DFT results

With r2SCAN, we obtain for CoOsSbO6 (space group No. 102) a density ρ of 7.92 g/cm³, a formation energy ΔE_cp relative to the most competing phases of 35 meV per atom, a cohesive energy E_c of 4.92 eV per atom and an electronic DOS g(E_F) of 0.53 per eV per atom. With r2SCAN, we obtain for TlGaSe2 (thallium gallium selenide) (space group No. 140) a net magnetic moment μ of 0.00 μ_B/atom. Calculations on NaMn2SbTe (space group I41md) with r2SCAN yield a formation energy per atom of -0.53 eV per atom. With PBE, we obtain for BaCaDy2Se4S (space group No. 36) a density ρ of 5.55 g/cm³ and a formation energy ΔE_cp relative to the most competing phases of 24 meV per atom. With r²SCAN+rVV10, we obtain for PbC2O4 (space group P-1) an average volume per atom of 12.8 Å³/atom. Calculations on kesterite-type Cu2MnSnSe4 with r2SCAN yield a maximum local moment m_max of 4.25 Bohr magnetons, a spontaneous magnetization of 0.00 T and a lowest energy among non-FM spin configurations, referenced to FM of -9 meV per magnetic atom. With r2SCAN, we obtain for Mg2OsH6 (magnesium osmium hydride) (space group No. 225) a computed band-gap energy of 3.83 eV. Calculations on W4CrGaB2 (space group I4/mcm) (no spin) with r2SCAN yield a density ρ of 14.85 g/cm³, a cohesive energy E_c of 6.50 eV per atom and an electronic DOS g(E_F) of 0.56 per eV per atom. With r2SCAN, we obtain for MgNi7 (space group Fm-3m) a maximum local moment m_max of 0.80 Bohr magnetons, a spontaneous magnetization of 0.54 T, a magnitude of the spin polarisation P at the Fermi energy of 64 % and a lowest energy among non-FM spin configurations, referenced to FM of 44 meV per magnetic atom. With r²SCAN+rVV10, we obtain for Al(OH)3 (space group No. 1) an average volume per atom of 7.3 Å³/atom. In the lab, Al(OH)3 (P21/c) shows a volume of 7.39 Å³/atom (diffraction). Calculations on Cs2BaEuI6 (cesium barium europium iodide) (space group No. 143) with PBE yield a density ρ of 3.57 g/cm³, a formation energy ΔE_cp relative to the most competing phases of 28 meV per atom and a cohesive energy E_c of 2.96 eV per atom. Calculations on PtSeS (space group No. 7) with r²SCAN+rVV10 yield a net magnetic moment μ of 0.00 μ_B/atom. With r²SCAN linear response, mean field, we obtain for Li4IrO4 (lithium iridium oxide) (space group No. 47) (transition: Néel) a Néel temperature in the mean-field approximation (linear response) of 712 K. With DD-r²SCANH with spin-orbit coupling, we obtain for Ca3PbHgO6 (calcium lead mercury oxide) (space group No. 167) a DD-r²SCANH direct–fundamental gap difference E_g,dir − E_g of 0.07 eV. Calculations on ReOCl2 (space group No. 12) with r²SCAN+rVV10 yield a formation energy per atom of -1.12 eV per atom. Calculations on PtReF6 (space group C2/m) with r2SCAN yield an average volume per atom of 14.4 Å³/atom. With r2SCAN, we obtain for Li2GeTeO6 (space group No. 163) an average volume per atom of 10.4 Å³/atom. Calculations on Rb4Ti4Si3O16 (space group No. 160) with r2SCAN yield a net magnetic moment μ of 0.00 μ_B/atom. Calculations on RbNbF6 (rubidium niobium fluoride) (space group No. 148) with HSE06 yield a computed E_g (direct) of 7.65 eV. With r²SCAN+rVV10, we obtain for KTl2TaTe4 (space group I-42m) a bulk modulus B of 20 GPa. With r2SCAN, we obtain for K2Zr(PO4)2 (space group No. 147) a net magnetic moment μ of 0.00 μ_B/atom. With PET-MAD, harmonic (on a structure that the potential relaxed and DFT didn't), we obtain for MgBe2H6 (magnesium beryllium hydride) (space group No. 15) a frequency of the softest zone-centre optic mode with a machine-learning interatomic potential (negative when imaginary) of 154 1/cm, a MLIP highest zone-center phonon frequency without the non-analytical correction of 2036 1/cm, a phonon ω_min over cell-doubling q (ML potential, < 0 if imaginary) of 91 1/cm, a frequency of the most unstable phonon mode with a machine-learned interatomic potential (negative, or 0 if all modes are stable) of 0 1/cm, a MLIP maximum phonon frequency of 2058 1/cm and an average phonon frequency from a machine-learning interatomic potential of 892 1/cm. Calculations on LiCu3S2 (lithium copper sulfide) (space group No. 72) with r²SCANh yield a computed band-gap energy of 1.95 eV. Calculations on K2AgCuO4 (space group Immm) with r2SCAN yield a net magnetic moment μ of 0.00 μ_B/atom.